formula	space group	system	expt.	functional	remark	result
Sb2S3	-	sheet, at the lattice parameters of Sb2Se3	-	SCAN	-	electron affinity 4.7 eV
ordered CdTe0.75Se0.25	P-43m	at the lattice parameters of Hg4Te3Se	-	DFT (PBEsol)	-	hole mass (harmonic mean over directions) 0.120 m_e
AgNi	P3m1	at the lattice parameters of AgCu	-	DFT (PBEsol)	-	mean distance to the nearest neighbour 2.558 Å; mean distance from the Ni site to its 12 nearest neighbours 2.650 Å
ordered Sn0.5Si0.5O2	Cmmm	(100) biaxial strain, ε = -1.6%	-	HSE06@PBE	-	calculated band gap 3.9 eV
Ba3Y2O6	I4/mmm	-	-	DFT (LDA)	-	mean electron effective mass 1.27 m_e
TiSi2	Fm-3m	-	TiSi2 (Fddd): volume = 14.14 Å³/atom (diffraction)	MS2	-	volume 17 Å³/atom
GaSe	P63/mmc	initialized in the wurtzite phase	GaSe (P-6m2): volume = 24.14 Å³/atom (diffraction)	PBE+D3(BJ)	-	volume 25 Å³/atom
Sn3Al	P-6m2	-	-	PET-OMat-S (machine-learned potential)	-	volume 26 Å³/atom
ordered Si0.5Ge2.5N4	Pm	(010) biaxial strain, ε = -1%	-	TPSS	-	calculated smallest direct gap 2.802 eV
SnTiN2Cl2	Pmm2	-	-	WC	-	calculated band gap 1.3 eV
cubic BaF2	-	ε_[111] = -0.8%, uniaxial	unstrained BaF2 (Fm-3m): volume = 19.86 Å³/atom (diffraction)	PBE+D3	-	volume 20 Å³/atom
Sr2SnZrO6	I4/m	-	-	DFT (PBEsol)	-	density 5.914 g/cm³; mean distance to the nearest neighbour 2.169 Å; lattice constant a 5.720 Å; lattice constant c 8.258 Å; mean distance from the Zr site to its 6 nearest neighbours 2.076 Å
YSc4InN6	Cm	-	-	rSCAN	doubtful: it includes the strain energy of another functional's geometry	formation energy -1.8 eV/atom
ReO3-type WO3	-	ε_[110] = -1%, uniaxial	unstrained WO3 (P21/c): band gap = 2.7 eV	B3LYP	-	calculated band gap 2.0 eV
GaC6	P6/mmm	-	-	DFT (LDA)	-	calculated band gap 0.0 eV
ordered GeSe0.5Te0.5	R-3m	-	-	DFT (PBE)	-	volume 25 Å³/atom